Simulation summary

Compound	Symmetry	Functional	Remark	Volume [Å³ per atom]	measured
LaLu3Co2Sn5	Cm	r2SCAN	-	23.0	-
AgZnCdTlS4	#82	PBEsol	-	23.3	-
Ag2Cu3	#166	r2SCAN	-	14.0	-
LaY2Fe4Ni5	#5	r2SCAN	-	15.4	-
GeC2N4	#224	r2SCAN	-	23.0	-
BaNiPdP4	#119	PET-OMat-S (machine-learned potential)	-	19.0	-
HfGaAl	#129	r2SCAN	-	17.3	-
silicon ditelluride (SiTe2)	#14	r2SCAN+rVV10	-	33.7	-
Al3B2P4As	#8	PBEsol	-	16.9	-
CsNiCl3-type rubidium cobalt trichloride	-	MACE-MPA-0 (machine-learned potential)	-	26.2	-
Ge3Sn3Pb2	#5	PBEsol	-	31.4	-
Fe2Ru4InGa	#123	MACE-MPA-0 (machine-learned potential)	-	14.4	-
La8As5S3	R-3m	HSE06	-	27.9	-
cesium uranate (Cs2UO4)	#139	r2SCAN	-	20.7	-
ZrAu2	#139	MACE-MPA-0 (machine-learned potential)	-	19.2	-
LaAgCu	#12	r2SCAN	-	22.0	-
Mg2Hg4MnZnTe8	#121	HSE06	-	33.7	-
Bi2SO6	#15	MACE-MPA-0 (machine-learned potential)	-	13.1	-
Ti3Pt2PdZn2Al	#38	r2SCAN	-	15.0	-
Mg2Cd4Y3Ag3	#44	HSE06	-	21.9	-
L12 UPb3	-	optPBE-vdW	not the ground state	29.0	volume 27.36 Å³/atom (diffraction)
Fe3Ge	Pm-3m	r2SCAN	-	12.3	Fe3Ge (P63/mmc): volume 12.21 Å³/atom (diffraction)
Mn2FePdCoNi	#107	SevenNet-l3i5 (machine-learned potential)	doubtful: it relaxed to a cell whose proportions differ from the given one's by over 8%	12.9	-
CoPd4	#12	r2SCAN	-	14.2	-
CuAl2AsSe2	#22	PET-OMat-S (machine-learned potential)	-	22.6	-
CaCuSb	#194	PBEsol	-	22.6	volume 23.29 Å³/atom (diffraction)
SrPtSb2	#63	PBEsol	-	26.3	-
Ru2Co4NiPtAl8	#139	r2SCAN	-	12.3	-
K2Ag2GeS4	#70	PET-MAD-S 1.6 (machine-learned potential)	-	25.1	K2Ag2GeS4 (C2/c): volume 24.66 Å³/atom (diffraction)
Ba2CaAlGaP4	#8	PBEsol	-	24.2	-
W4Cr9	#166	HSE06	-	12.7	-
Ru4NiGe5	#12	r2SCAN	-	13.5	-